First-principles data

Within HSE06, TiCr2Ag9 [P4/mmm] (on the lattice of TiCr2Pt9) is found to have a net spin moment of 0.96 μB/atom.

Ag2Al2S2TeSe [P1, No. 1] (P1 ordered phase, 50% dissimilar pairs) was studied in r2SCAN, where its formation energy equals -0.56 eV per atom.

Within PET-OMAD-S (machine-learned potential), imiterite Ag2HgS2 is found to have a cell volume per atom of 19.8 Å^3/atom. Measurements on it find a volume of 20.34 Å³/atom (diffraction).

Nb2NiSb [P21/m] was studied in PBEsol, where its θD from the mean sound velocity equals 292.0 K.

TaNbN [Cm] (-1.5% biaxial strain in the (001) plane) was studied in PBEsol, where its near-Fermi-level density of states (DOS, window half-width ≈ 0.2 eV) equals 0.363 states/eV per atom and its average in-plane normal stress (+ tensile, − compressive) equals -7.665 GPa.

SrRh2SiGe [P4/nmm, No. 129] was studied in PBEsol, where its θD from the mean sound velocity equals 323.7 K.

Within PBEsol, PdAuAg2Sn6 [P2, No. 3] ([100] axis strained uniaxially by +1.6%) is found to have a cell volume per atom of 22.8 Å^3/atom.

YSc2Al2N5 [I4/mmm] was studied in PET-OMat-S (machine-learned potential), where its formation energy equals -1.40 eV per atom.

C10H4Cl4N2O2 [C2/c, No. 15] (under 3 GPa pressure) was studied in rVV10 (remark: without LO-TO splitting), where its highest Γ-point phonon frequency equals 3129 1/cm.

Within PBEsol, TaNbW2 [Fm-3m, No. 225] is found to have a min. optical phonon freq. at Γ (imag. as negative) of 159.3 1/cm.

Cs2YScTe4 [P-3m1, No. 164] was studied in PBEsol, where its min. optical phonon freq. at Γ (imag. as negative) equals 30.63 1/cm, its ⟨ε∞⟩ equals 7.685 and its long-wavelength index of refraction (isotropic average) equals 2.772.

Within LAK, BaYBi [I4/mmm, No. 139] is found to have a near-Fermi-level density of states (DOS, window half-width ≈ 0.2 eV) of 1.331 states/eV per atom.